Computed values

1. MgZn$_2$S$_3$ [I$\bar{4}$m2]: PET-OMat-S (machine-learned potential) isotropic average of the lattice thermal conductivity tensor at 300 K 14.31 W/(m K), κ$_L$ (⊥ c, 300 K) 15.67 W/(m K), direction-averaged lattice contribution to the thermal conductivity at 300 K with every element isotopically pure 14.81 W/(m K)
2. Mg$_4$CdZnO$_6$ [P$\bar{3}$m1], [0001] axis strained uniaxially by -0.8%: PET-OMat-S (machine-learned potential) isotropic average of the lattice thermal conductivity tensor at 300 K 7.254 W/(m K), κ$_L$ (⊥ c, 300 K) 7.927 W/(m K), lattice thermal conductivity κ$_L$ along c at 300 K 5.909 W/(m K), direction-averaged lattice contribution to the thermal conductivity at 300 K with every element isotopically pure 7.424 W/(m K)
3. CoSb3 [Im-3], at 1.5 GPa: PET-MAD-S 1.6 (machine-learned potential) isotropic average of the lattice thermal conductivity tensor at 300 K 12.44 W/(m K), direction-averaged lattice contribution to the thermal conductivity at 300 K with every element isotopically pure 12.56 W/(m K); vs expt.: CoSb3 (skutterudite, Im-3) at ambient pressure: thermal conductivity = 10 W/(m K)
4. scheelite-type YVO$_4$: PBEsol isotropic average of the lattice thermal conductivity tensor at 300 K 6.645 W/(m K), κ$_L$ (⊥ c, 300 K) 7.037 W/(m K), lattice thermal conductivity κ$_L$ along c at 300 K 5.861 W/(m K), direction-averaged lattice contribution to the thermal conductivity at 300 K with every element isotopically pure 6.647 W/(m K); vs expt.: YVO4 (I41/amd): thermal conductivity = 8.9 W/(m K) (in the basal plane, 295 K, quasi-one-dimensional flash method), thermal conductivity = 12.1 W/(m K) (along c, 295 K, quasi-one-dimensional flash method); YVO4 (zircon, I41/amd): thermal conductivity = 9.6 W/(m K) (single crystal, along a, 300 K, undoped)
5. Ga$_2$AlP$_3$ [I$\bar{4}$m2], (001) biaxial strain, ε = +0.75%: PET-OMat-S (machine-learned potential) isotropic average of the lattice thermal conductivity tensor at 300 K 39.70 W/(m K), κ$_L$ (⊥ c, 300 K) 43.69 W/(m K), direction-averaged lattice contribution to the thermal conductivity at 300 K with every element isotopically pure 40.80 W/(m K)
6. CdHgS2 [Pmn21]: r²SCAN (remark: doubtful: two programs disagree under PBEsol) isotropic average of the lattice thermal conductivity tensor at 300 K 1.058 W/(m K), direction-averaged lattice contribution to the thermal conductivity at 300 K with every element isotopically pure 1.065 W/(m K)
7. InAlPAs [Pmm2]: PET-MAD-S 1.6 (machine-learned potential) isotropic average of the lattice thermal conductivity tensor at 300 K 27.70 W/(m K), direction-averaged lattice contribution to the thermal conductivity at 300 K with every element isotopically pure 27.78 W/(m K)
8. Cd$_5$S$_2$Se$_3$ [I$\bar{4}$m2]: PET-OMat-S (machine-learned potential) isotropic average of the lattice thermal conductivity tensor at 300 K 9.066 W/(m K), κ$_L$ (⊥ c, 300 K) 9.944 W/(m K), direction-averaged lattice contribution to the thermal conductivity at 300 K with every element isotopically pure 9.272 W/(m K)